First-principles data

According to HSE, rhombohedral La₂GeBr₂ in R3̄m has a calculated lowest direct bandgap of 0.89 eV.

At the HSE level, orthorhombic BaLaCuS₃ in Cmcm shows a calculated lowest direct bandgap of 2.49 eV.

At the HSE level, monoclinic CsCuBr₂ in C2/c shows a calculated lowest direct bandgap of 3.68 eV.

At the HSEsol level, orthorhombic MgCuP in Pnma shows a calculated lowest direct bandgap of 1.43 eV, a density of 4.53 g/cc and a decomposition energy (negative if stable) of -52 meV per atom.

At the GGA-PBE level, Mg2TeS in Cmmm shows a calculated lowest direct bandgap of 2.23 eV.

At the HSE level, B2 NaF shows a calculated lowest direct bandgap of 8.46 eV, a density of 3.10 g/cc and a decomposition energy (negative if stable) of 161 meV per atom. Measurements on NaF (Fm-3m) find a band gap of 11.5 eV. Measurements on NaF (NaCl structure, Fm-3m) find a density of 2.802 g/cm³.

According to r²SCANh, Ra2AcTaO6 in C2/m has a calculated lowest direct bandgap of 4.96 eV, a density of 9.20 g/cc and a decomposition energy (negative if stable) of -17 meV per atom.

At the HSE level, rhombohedral Ba₄P₂Te in R3̄m shows a calculated lowest direct bandgap of 2.02 eV.

According to HSE, orthorhombic Ag₂BaSiTe₄ in I222 has a calculated lowest direct bandgap of 0.37 eV.

At the r²SCANh level, Mg4CdS5 in I-4m2 shows a calculated lowest direct bandgap of 3.86 eV, a density of 2.66 g/cc and a decomposition energy (negative if stable) of 27 meV per atom.

At the HSE level, monoclinic Li₂TiO₃ shows a calculated lowest direct bandgap of 5.05 eV, a density of 3.47 g/cc and a decomposition energy (negative if stable) of -49 meV per atom. As measured, Li2TiO3 (C2/c) has a density of 3.42 g/cm³.

According to HSE, TlCuW2O8 in P-1 has a calculated lowest direct bandgap of 0.80 eV.

At the HSEsol level, monoclinic CuPS₃ in C2/m shows a calculated lowest direct bandgap of 2.18 eV, a density of 3.06 g/cc and a decomposition energy (negative if stable) of 58 meV per atom. In experiments on CuPS3 (P42/mnm), the band gap is 2.2 eV (298 K, UV-vis diffuse reflectance).

At the r²SCAN+U level, monoclinic CsNiO₂ in C2/m shows a calculated lowest direct bandgap of 1.88 eV.

At the HSE level, rhombohedral NaLaO₂ in R3̄m shows a calculated lowest direct bandgap of 5.86 eV.

At the HSE level, trigonal LiAuI₂ in P3₂21 shows a calculated lowest direct bandgap of 4.16 eV.

At the HSE level, tetragonal Na₄SnS₄ in P4̄2₁c shows a calculated lowest direct bandgap of 3.19 eV.

At the HSE level, tetragonal Ra₂PdUO₆ in I4/m shows a calculated lowest direct bandgap of 2.80 eV.

According to r²SCAN, pyrochlore Y₂Ti₂O₇ has a calculated lowest direct bandgap of 3.30 eV.

At the HSEsol level, tetragonal LiCd₂AlS₄ in I4̄ shows a calculated lowest direct bandgap of 3.40 eV, a density of 3.70 g/cc and a decomposition energy (negative if stable) of 4 meV per atom.

According to HSE, tetragonal Cu₃NbSe₄ in I4̄2m has a calculated lowest direct bandgap of 1.22 eV, a density of 5.57 g/cc and a decomposition energy (negative if stable) of 178 meV per atom. As measured, Cu3NbSe4 (P-43m) has a smallest direct gap of 2.45 eV (powder, optical absorption).

According to HSE, monoclinic LaBe₂H₇ in P2₁/m has a calculated lowest direct bandgap of 3.45 eV.

According to GGA-PBE, monoclinic YSnF₇ in P2₁/m has a calculated lowest direct bandgap of 4.85 eV.

According to r²SCANh, trigonal NaLiGeF₆ in P3̄1c has a calculated lowest direct bandgap of 8.74 eV, a density of 3.41 g/cc and a decomposition energy (negative if stable) of -2 meV per atom.